Simulation summary

Formula & Symmetry & experiment & Method & Result \\
\hline
ZrSnS4 & C2/m & - & r²SCAN+rVV10 & volume 23.2 Å3/atom \\
BaAg2TiS4 & I222 & - & r²SCAN shifted to the HSE06 gap & static refractive index n(0) 2.61; high-frequency dielectric constant 6.80; 589 nm refractive index 2.83; static electronic birefringence 0.030; birefringence Δn at 589 nm 0.369; direct-transition absorption onset at α = 1 × 10⁴ cm⁻¹ 1.28 eV \\
La3Ni2Cu9 & Immm & - & r²SCAN & Re εr at 633 nm wavelength -5.6; imaginary part of the relative permittivity at 633 nm 17 \\
LaZr4Se8 & R-3m & - & r²SCAN+rVV10 & interband ε2 at 3 eV 3.7; interband ε2 at 5 eV 8.7 \\
Mg2Pt & Pnma & - & r²SCAN & colour parameter L* 88; colour parameter a* -2; b* (CIELAB color) 11; C* 11 \\
tetrachlorotitanium (TiCl4) & P2_1/c & - & r²SCAN+rVV10 & formation energy per atom -1.89 eV per atom \\
triclinic nickel(II) metavanadate & - & Curie-Weiss temperature 6.8 K (for Ni, from a Curie–Weiss fit, on a polycrystal) & r²SCAN+U & ΘCW 11 K \\
TmLuCu2O2Se2 & P4mm & - & r²SCAN & in-plane (ab) electron effective mass 0.21 mₑ; electron effective mass along c 0.37 mₑ \\
Y2Zn3Sn & Pmm2 & - & r²SCAN & wavelength of the reflectance dip 460 nm; reflectance at the dip minimum 42 % \\
Mg3RhSn2 & Immm & - & r²SCAN & density of states at the Fermi level 0.38 per eV per atom \\
BaV3O8 & P21/m & - & HSE06 & calculated direct band gap 3.07 eV \\
Mg14AgIn & P4/mmm & - & r²SCAN & volume 21.9 Å3/atom \\